Calculations on monoclinic InFeBaF₇ (#15) with DFT-r2SCAN yield a magnetic moment per atom of 0.40 μ_B/atom.
With DFT-PBE, we obtain for tetragonal CoLa₂O₄ (#139) (spins alternating (001) planes) a magnetic moment per atom of 0.00 μ_B/atom.
Calculations on orthorhombic NiPt₂VSi₂ (#26) with DFT-PBEsol yield a magnetic moment per atom of 0.30 μ_B/atom.
With DFT-PBEsol, we obtain for FeCoNi2B2 (Fmm2) a magnetic moment per atom of 0.44 μ_B/atom.
Calculations on cubic MnIr₃N (#221) (on the lattice of Ir3CdN) with MS2 yield a magnetic moment per atom of 0.97 μ_B/atom.
With DFT-PBEsol, we obtain for monoclinic NiCoFe₂ (#10) a magnetic moment per atom of 1.77 μ_B/atom.
Calculations on double perovskite OsCaBa₂O₆ with DFT (LDA) yield a magnetic moment per atom of 0.11 μ_B/atom.
Measurements on Al2EuSi2 (P-3m1) find a saturation moment per atom of 1.4 μB (single crystal, in a saturating field, 2 K, SQUID magnetisation). Calculations on trigonal Al₂EuSi₂ (#164) with DFT-PBEsol yield a magnetic moment per atom of 1.37 μ_B/atom.